First-principles data

When tetragonal Ir2CoPt (P4mm) (spins up-up-down-down) is calculated with rVV10, the net magnetization is 0.0 μB per atom.
When monoclinic Mg3Y4Fe2 (P2/m) is calculated with HSE (remark: doubtful: it relaxed to a cell whose proportions differ from the given one's by over 8%), the net magnetization is 0.4 μB per atom.
When tetragonal Ti2Cu3 (P4/nmm) (+3.6% biaxial strain in the (001) plane) is calculated with AM05, the net magnetization is 0.1 μB per atom.
We ran r²SCAN on orthorhombic Sr4CoVO8 (Pmmn) and found that its net magnetization is 0.2 μB per atom.
When L10 PtMn (+3% biaxial strain in the (100) plane, other dimensions held) is calculated with r²SCAN, the net magnetization is 0.0 μB per atom.
When tetragonal Mn3Ni (P-4m2) (on the lattice of Mn3Rh) is calculated with BEEF-vdW, the net magnetization is 0.0 μB per atom.
We ran r2SCAN+D3(BJ) on monoclinic VSnPtSe6 (Cm) (spins alternating (110) planes) and found that its net magnetization is 0.0 μB per atom.
When monoclinic Ag4Fe2Sn2Se7S (Pm) (at 4 GPa) is calculated with OFR2, the net magnetization is 0.0 μB per atom.
We ran GGA-PBEsol on monoclinic GdNbS4 (C2/c) and found that its net magnetization is 1.2 μB per atom.
We ran r²SCAN on tetragonal Ti4FeCu3 (P4/mmm) (remark: doubtful) and found that its net magnetization is 0.3 μB per atom.
We ran r2SCAN+SOC on tetragonal NpIr2Si2 (P4/nmm) (+0.75% uniaxial strain along [001]) (remark: not the ground state) and found that its net magnetization is 0.7 μB per atom.
When tetragonal Eu2Zn7Al (P-4m2) (+1% uniaxial strain along [110]) is calculated with HSE, the net magnetization is 1.5 μB per atom.
When MnAl (Pm-3m) (spins parallel) is calculated with GGA-PBEsol, the net magnetization is 0.9 μB per atom.
We ran MGGAC on trigonal NbTa3Co7Cu (P3m1) and found that its net magnetization is 0.8 μB per atom.
We ran MVS on tetragonal Sr2LaRuO6 (P4/mmm) and found that its net magnetization is 0.3 μB per atom.
When tetragonal Ba2CuWO6 (I4/mmm) is calculated with GGA-PBEsol, the net magnetization is 0.1 μB per atom.
We ran r²SCAN on tetragonal MgMn4Se2Te3 (I-4m2) (spins alternating (110) planes) and found that its net magnetization is 0.0 μB per atom.
We ran HSE on trigonal Mn6CO2 (P-31m) (at 10 GPa) and found that its net magnetization is 2.9 μB per atom.
When rhombohedral RuAgF6 (R-3) (+2.4% uniaxial strain along [0001]) is calculated with PBEsol+SOC, the net magnetization is 0.4 μB per atom.
When Ta2Mn2Cr3Ru (Pmmm) is calculated with LDA (remark: doubtful), the net magnetization is 0.3 μB per atom.
We ran GGA-PBEsol on monoclinic Mn3Ag5 (P2/m) and found that its net magnetization is 0.0 μB per atom.
When UWB4 (Cmmm) (+1% biaxial strain in the (001) plane) is calculated with HSE (remark: doubtful), the net magnetization is 0.3 μB per atom.
When MnPd2In (Fm-3m) (+1% biaxial strain in the (001) plane) is calculated with GGA-PBEsol, the net magnetization is 1.0 μB per atom.
As measured, unstrained Fe0.5Ni0.5 (alloy, Fm-3m) has a saturation moment per atom of 1.65 μB (magnetisation). When L10 FeNi (+2.4% uniaxial strain along [001]) is calculated with LDA, the net magnetization is 1.5 μB per atom.
Experimentally, DyCo3B2 (P6/mmm) has a saturation moment per atom of 1.573 μB (magnetization at 4.2 K up to 7 T). When hexagonal DyCo3B2 (P6/mmm) is calculated with OFR2, the net magnetization is 0.8 μB per atom.
As measured, unstrained UAsTe (I4/mmm) has a saturation moment per atom of 0.43 μB (magnetization). We ran r²SCAN on tetragonal UAsTe (P4/nmm) (+3% biaxial strain in the (001) plane) and found that its net magnetization is 0.9 μB per atom.
We ran LDA on tetragonal PtNi6Au (P4/mmm) and found that its net magnetization is 0.5 μB per atom.
When monoclinic Ca2RhZnO6 (C2/m) is calculated with r²SCAN, the net magnetization is 0.3 μB per atom.
When NaV2S2O (P4/mmm) is calculated with r²SCAN, the net magnetization is 0.0 μB per atom.
When cubic MnNi7 (Fm-3m) (at 8 GPa) is calculated with PBEsol+SOC, the net magnetization is 0.9 μB per atom.
We ran MVS on hexagonal FeCo3 (P-6m2) and found that its net magnetization is 2.0 μB per atom.
When CdCoAl4O8 (F-43m) is calculated with LDA+U, the net magnetization is 0.2 μB per atom.